Within optB88-vdW, NaSbO₃ [Cmcm] (-1% strain applied along the [010] axis) is found to have a mean electron mass of 0.45 electron masses.
Pd₄SnSb [P4mm] (lattice parameters set to Ag₄SnSb values) was studied in OFR2, where its calculated band gap equals 0.00 eV.
Within PBEsol+D3(BJ), Pb₂Zn₃Se₃Te₂ [R3m] (at a pressure of 1 GPa) is found to have a calculated smallest direct gap of 1.064 eV.
Ti₆MnCo [I4/mmm] (at a pressure of 6 GPa) was studied in GGA-PBEsol, where its density of states within about 0.2 eV of the Fermi level equals 1.114 states/eV per atom.
Within LDA, ordered Ga₀.₃₇₅Al₀.₆₂₅N [P1] (ordering with P1 symmetry, 58% of pairs unlike) (remark: doubtful: it includes the strain energy of another functional's geometry) is found to have an energy relative to the Pm order with 50% unlike pairs of -3.808 meV/atom.
Ba₂Ge₂AsP₃ [C2] (+1.6% strain along [001], no Poisson relaxation) was studied in GLLB-SC, where its calculated smallest direct gap equals 1.521 eV.
Within GGA-PBEsol, sanmartinite (ZnWO₄) (lattice parameters set to MnWO₄ values) is found to have a mean electron mass of 1.47 electron masses.
TaNbO [P4mm] was studied in vdW-DF3-opt1, where its density of states within about 0.2 eV of the Fermi level equals 0.596 states/eV per atom.
Within r²SCAN, 6H-Ba₃SrTa₂O₉ (under biaxial strain of +1.6% in the (0001) plane) is found to have an energy relative to the unstrained cell of 3.993 meV/atom and a mean in-plane stress, positive in tension of 2.527 GPa.
Cd4MgS5 [I-4m2] was studied in AM05 (remark: doubtful: it includes the strain energy of another functional's geometry), where its energy of formation equals -0.73 eV per atom.
Within GGA-PBEsol, MoPt2 [Immm] (+1% biaxial strain in the (010) plane) is found to have a volume of 15.0 Å³ per atom. Experimentally, unstrained MoPt2 (Immm) has a volume of 14.77 Å³/atom (diffraction).
Within r2SCAN0, KInS2 [C2] is found to have a calculated band gap of 4.33 eV.
In2TiF6 [P-3m1] (+0.8% uniaxial strain along [1-100]) was studied in N12-SX, where its calculated band gap equals 3.87 eV.
SbIn₃Te₆ [P2₁/m] was studied in SevenNet-l3i5+D3(BJ) (machine-learned potential), where its energy of formation equals -0.22 eV per atom.
Within LDA (VWN), Na2MgH4 [I4/mmm] (remark: doubtful) is found to have a mean electron mass of 0.57 electron masses.
Within HSE, Pd₂Sn₃ [P6₃/mmc] is found to have a density of states within about 0.2 eV of the Fermi level of 0.267 states/eV per atom.